Computed values

We ran G₀W₀@r²SCAN on SnNa₂S₃ (C2/m) and found that its G0W0 onset energy for rapid impact ionization by hot holes is 3.4 eV, its one-shot GW lifetime of electrons 15 eV above the bottom of the conduction band is 0.69 fs and its calculated G0W0 quasiparticle gap used in the ionisation rate calculation is 3.00 eV.
When In₂Mg₂Pb₂NaKSe₈ (C2/m) is calculated with DFT-r2SCAN, the calculated bandgap energy is 0.09 eV.
When MgLaP₂ (P2₁/c) is calculated with DFT-HSE06, the calculated bandgap energy is 0.34 eV.
We ran DFT-r2SCAN on Al₆Ni₅O₁₄ (P1̄) and found that its ρ_calc is 4.91 g/cc, its E_hull (compound itself excluded from the hull) is 48 meV atom⁻¹ and its cohesive energy (E_coh) is 5.80 eV atom⁻¹.
When Y2Si2O7 (C2/m) is measured, the thermal conductivity is 6.5 W/(m K) (polycrystal, 295 K, TDTR on single grains). We ran DFT-HSE06 on Y₂Si₂O₇ (P2₁/m) (temperature: 300) and found that its phonon thermal conductivity in the direction of highest conductivity at 300 K from HSE06 Boltzmann transport calculations is 7.17 W/m-K, its average lattice thermal conductivity without isotope scattering at 300 K from the Boltzmann transport equation using HSE06 is 6.77 W/m-K, its Γ_4ph/Γ_total of heat-carrying modes (300 K, BTE, HSE06) is 3.8 %, its MFP below which phonons contribute 50% of κ_lat at 300 K (HSE06, BTE) is 49.3 nm, its κL along a at 300 K (HSE06, BTE) is 6.52 W/m-K and its phononic thermal conductivity κph parallel to the crystallographic b axis at 300 K from the BTE at the HSE06 level is 7.17 W/m-K.
When MgGa(CN2)2(OH) (P1) is calculated with r²SCANh, the clamped-ion dielectric permittivity ε(∞) is 3.37, the lowest zone-center optical phonon frequency is 133 cm⁻¹ and the top of the phonon spectrum at Γ with the LO–TO correction applied is 3781 cm⁻¹.
When ZrF₂ (P1̄) is calculated with DFT-r2SCAN, the formation energy from the elements is -3.26 eV atom⁻¹.
When CsRu(CN)3 (R3m) is calculated with r²SCAN+rVV10, the V/N is 17.5 Å³/atom.
We ran DFT-HSE06 on Nb₃O₇F (Pmmn) (wavelength: 193) and found that its HSE06 refractive index at 193 nm is 2.68 and its birefringence at 193 nm from the HSE06 band structure is 0.496.
When HfPbO₃ (R3c) is calculated with HSE06 with spin-orbit coupling, the HSE06 k-linear spin-splitting coefficient at the CBM is 0.34 eV Å, the HSE06-calculated overall uniaxial share of spin polarisation at the conduction band edge is 60 %, the difference between the minimum direct gap and the fundamental gap (HSE06+SOC) is 0.00 eV, the overall single-axis fraction of the VBM spin texture (HSE06) is 50 %, the valence-band-edge valley splitting calculated with HSE06 is 0.000 meV and the Rashba character of the spin texture around the conduction band minimum in HSE06 is 86 %.
We ran DFT-r2SCAN on the (201) surface of ZnSnN2 (P-4m2) (remark: may be polar) and found that its surface energy per unit area is 1.95 J m⁻².
When the (021) LiAlC₂N₄ surface (Pbcn) is calculated with DFT-r2SCAN, the E_vac − E_VBM is 6.44 eV.
When Ga₂Li (P6₂22) is calculated with r²SCAN, from the optical spectrum, the Drude plasma energy ħω_p is 5.66 eV.
We ran r²SCAN+rVV10 on the (110) Hg₃Te₂I₂ surface (Cmm2) (remark: may be polar) and found that its surface energy per unit area is 0.48 J m⁻².
Experimentally, Na2O (Fm-3m) has a formation enthalpy of -99.45 kcal/mol, or -1.438 eV/atom (291 K). When Na₂O (Fm3̄m) is calculated with DFT-r2SCAN, the formation energy from the elements is -1.36 eV atom⁻¹.
We ran DFT-r2SCAN on the (101̄4) Ga₂MgN₂ surface (R3̄m) and found that its E_vac − E_VBM is 4.04 eV.
We ran r²SCAN with the coupling to phonons on V₂PdS₆ (C2/m) (spin-orbit: if heavy) and found that its γ (r2SCAN, with SOC correction if any) is 3.71 mJ/(mol K²).
We ran DFT-r2SCAN on the (0001) TaYB₄ surface (P6/mmm) and found that its surface energy per unit area is 2.69 J m⁻².
We ran Meep, on r²SCAN with the gap of HSE06 on Ga₂Ni₄Hf₄SbAs (C2) and found that its 365 nm extinction ratio as a wire-grid polarizer is 66.4 dB and its wire-grid transmittance T at λ = 365 nm is 58 %.
When SnSe (orthorhombic distorted rock salt, Pnma) is measured, the density is 6.18 g/cm³ (300 K). When SnSe (orthorhombic, Pnma) is measured, the smallest direct gap is 1.2 eV (300 K). We ran DFT-HSE06 on SnSe (Pnnm) and found that its calculated lowest direct bandgap is 0.99 eV, its ρ_calc is 5.82 g/cc and its E_hull (compound itself excluded from the hull) is 20 meV atom⁻¹.
As measured, GeO2 (P42/mnm) has a thermal conductivity of 52.9 W/(m K) (film, 1100 nm, along c, 300 K, time-domain thermoreflectance). When rutile GeO₂ (temperature: 300, grain: 20) is calculated with DFT-r2SCAN, the r2SCAN-BTE phonon thermal conductivity at 300 K, maximised over all directions is 62.23 W/m-K, the average LTC at 300 K excluding isotope scattering, from r2SCAN Boltzmann transport calculations is 49.32 W/m-K, the four-phonon scattering fraction for heat-carrying modes at 300 K from the Boltzmann transport equation with r2SCAN is 2.5 %, the phonon mean free path at which the normalized cumulative κL reaches 0.5 (BTE with r2SCAN, T = 300 K) is 61.9 nm, the lattice contribution to the thermal conductivity along a at 300 K (Boltzmann transport, r2SCAN functional) is 38.99 W/m-K and the κph(300 K) parallel to b from the Peierls–Boltzmann equation at the r²SCAN level is 38.99 W/m-K.
When TaTi₂O₃ (P6̄) is calculated with DFT-r2SCAN, the calculated bandgap energy is 0.00 eV.
We ran DFT-r2SCAN on Ga₂Zn₇Cu₉ (P3̄1m) and found that its V/N is 12.6 Å³/atom.
We ran DFT-r2SCAN on the (210) IrMgSrBaO₆ surface (F4̄3m) and found that its surface energy per unit area is 1.33 J m⁻².